Simulation summary

- Mn₄Ti₂Ho₂Si₇ (space group I4/mmm, no. 139): DFT-PBE lattice constant a 13.13 angstrom, cell parameter along the c axis 5.151 angstrom
- Nb₃Sr₂BaO₉ (space group P4/mmm, no. 123), -1.5% biaxial strain in the (001) plane: DFT-PBEsol lattice constant a 3.979 angstrom, cell parameter along the c axis 12.23 angstrom, mass density 6.303 g/cm^3, ⟨d_NN⟩ 2.163 angstrom, shortest Sr–X distance (X in the first shell) 2.807 angstrom, longest Sr bond length in the first coordination shell 2.841 angstrom
- Mg2Zn3O5 (space group Cm): DFT-r2SCAN lattice constant a 10.67 angstrom, lattice parameter b 3.232 angstrom, cell parameter along the c axis 7.891 angstrom, mass density 4.559 g/cm^3, ⟨d_NN⟩ 1.966 angstrom, lattice parameter β (conventional cell) 119.6 °
- AlMo₆Ti (space group Pm3̄, no. 200), -1.5% uniaxial strain along [111]: DFT-PBE lattice constant a 4.997 angstrom, mass density 8.659 g/cm^3, ⟨d_NN⟩ 2.567 angstrom, shortest Al–X distance (X in the first shell) 2.780 angstrom, longest Al bond length in the first coordination shell 2.808 angstrom, mean lateral strain ε_lat 0.536 %
- Zr4Ti2NbMoSi8 (space group Cm), -0.8% uniaxial strain along [010]: DFT-PBE lattice constant a 10.34 angstrom, lattice parameter b 7.418 angstrom, cell parameter along the c axis 8.517 angstrom, mass density 5.572 g/cm^3, ⟨d_NN⟩ 2.535 angstrom, shortest Mo–X distance (X in the first shell) 2.649 angstrom
- CdGeO2Br2 (space group Pmm2): PBE+D3(BJ) lattice constant a 3.423 angstrom, lattice parameter b 3.684 angstrom, cell parameter along the c axis 9.036 angstrom, mass density 5.492 g/cm^3, ⟨d_NN⟩ 2.191 angstrom, shortest Cd–X distance (X in the first shell) 2.212 angstrom
- M'-YTaO4 (space group P2/c), -2.4% biaxial strain in the (001) plane: DFT-PBEsol lattice constant a 4.982 angstrom, lattice parameter b 5.292 angstrom, cell parameter along the c axis 5.370 angstrom, mass density 7.877 g/cm^3, ⟨d_NN⟩ 1.966 angstrom, shortest Y–X distance (X in the first shell) 2.272 angstrom; vs experiment: YTaO4 (M' monoclinic, P2/c): density = 7.55 g/cm³ (lightly doped phosphor); YTaO4 (P2/c): a = 5.108 Å (powder XRD, on the paper's own axes)
- ZnGaInO₄ (space group R3m, no. 160): DFT-PBE lattice constant a 3.361 angstrom, cell parameter along the c axis 26.15 angstrom, mass density 6.114 g/cm^3, ⟨d_NN⟩ 2.012 angstrom, shortest In–X distance (X in the first shell) 2.218 angstrom, longest In bond length in the first coordination shell 2.222 angstrom; vs experiment: ZnGaInO4 (amorphous): density = 5.9 g/cm³ (film, X-ray reflectivity)